Calculated properties

In the lab, unstrained CsAuF6 (R-3) shows a highest zone-centre phonon of 640 cm⁻¹ (powder, infrared absorption). Calculations on CsAuF6 (R-3m) (+0.5% biaxial strain in the (0001) plane) with PBE0-1/3+SOC (remark: without LO-TO splitting) yield a highest optical phonon frequency at Γ of 656 cm^-1.
With PET-OMAD-S (machine-learned potential), we obtain for Cu3 La6 Ni1 (#38) (under uniaxial strain of +1% in the [010] direction, other dimensions fixed) (remark: without LO-TO splitting) a highest optical phonon frequency at Γ of 129 cm^-1.
Calculations on GeSi5C6 (Pmm2) with DFT-PBEsol (remark: without LO-TO splitting) yield a highest optical phonon frequency at Γ of 893 cm^-1.
Calculations on Co2 Cu1 Nb3 (#164) (+2% [112̄0] uniaxial strain) with MACE-MPA-0 (machine-learned potential) (remark: without LO-TO splitting) yield a highest optical phonon frequency at Γ of 248 cm^-1.
With DFT-r2SCAN, we obtain for CsNaPbF6 (P312) (remark: without LO-TO splitting) a highest optical phonon frequency at Γ of 501 cm^-1.
With DFT-PBEsol, we obtain for Ge2 Ni2 Pd1 Rh1 (#99) (remark: without LO-TO splitting) a highest optical phonon frequency at Γ of 302 cm^-1.
Calculations on Cd1 Ge1 Li2 Se2 Te2 (#42) ((010) biaxial strain, ε = -1%) with DFT-HSE06 (remark: without LO-TO splitting) yield a highest optical phonon frequency at Γ of 367 cm^-1.
With DFT-PBEsol, we obtain for Ca1 Sr1 Zn1 (#129) (remark: without LO-TO splitting) a highest optical phonon frequency at Γ of 212 cm^-1.
Calculations on ordered BBr₀.₅I₂.₅ (#6) (under an applied pressure of 2 GPa) with HSE06+D3 (remark: without LO-TO splitting) yield a highest optical phonon frequency at Γ of 779 cm^-1.
With DFT-PBEsol, we obtain for Ge1 Ni1 Si1 (#216) (remark: without LO-TO splitting) a highest optical phonon frequency at Γ of 274 cm^-1.
Experiment gives InVO4 (Cmcm) a highest zone-centre phonon of 918 cm⁻¹ (Raman). Calculations on indium vanadate-V with DFT-r2SCAN (remark: without LO-TO splitting) yield a highest optical phonon frequency at Γ of 827 cm^-1.
Calculations on K2Te5 (C2/m) with DFT-PBEsol (remark: without LO-TO splitting) yield a highest optical phonon frequency at Γ of 143 cm^-1.
Calculations on La2Rh (P-3m1) with DFT-PBEsol (remark: without LO-TO splitting) yield a highest optical phonon frequency at Γ of 137 cm^-1.
With DFT-PBEsol, we obtain for C2 Ga1 Sn1 Zr4 (#187) (remark: without LO-TO splitting) a highest optical phonon frequency at Γ of 578 cm^-1.
With SevenNet-l3i5 (machine-learned potential), we obtain for Au1 Ga1 Se2 (#115) (in the unit cell of AgGaSe₂) (remark: without LO-TO splitting) a highest optical phonon frequency at Γ of 198 cm^-1.
Calculations on Ga2 Mg1 N4 Pb1 (#121) with DFT-r2SCAN (remark: without LO-TO splitting) yield a highest optical phonon frequency at Γ of 612 cm^-1.
Calculations on Cs1 In1 S2 (#15) with DFT-r2SCAN (remark: without LO-TO splitting) yield a highest optical phonon frequency at Γ of 343 cm^-1.
Calculations on TiBiS2 (P-6m2) (+3.6% shear strain between [11-20] and [0001]) with DFT-r2SCAN (remark: without LO-TO splitting) yield a highest optical phonon frequency at Γ of 390 cm^-1.
With DFT-r2SCAN, we obtain for ordered Sn₀.₁Ge₀.₁Si₀.₈ (#160) (remark: without LO-TO splitting) a highest optical phonon frequency at Γ of 501 cm^-1.
With DFT (LDA), we obtain for Ge2 N2 O1 (#139) (remark: without LO-TO splitting) a highest optical phonon frequency at Γ of 994 cm^-1.
Experimentally, unstrained SiC (3-layer polytype, F-43m) has a highest zone-centre phonon of 795 cm⁻¹ (Raman). With DFT-PBEsol, we obtain for silicon carbide (#24) ((001) biaxial strain, ε = +0.5%) (remark: without LO-TO splitting) a highest optical phonon frequency at Γ of 856 cm^-1.
With DFT-HSE06, we obtain for Ca2 Cu1 F2 O2 (#139) (remark: without LO-TO splitting) a highest optical phonon frequency at Γ of 674 cm^-1.
Calculations on Cu2GeS3 (Imm2) (+2.4% uniaxial strain along [001]) with DFT-r2SCAN (remark: without LO-TO splitting) yield a highest optical phonon frequency at Γ of 396 cm^-1.
With DFT-HSE06, we obtain for Ag1 Ga1 Sc1 (#187) (remark: without LO-TO splitting) a highest optical phonon frequency at Γ of 210 cm^-1.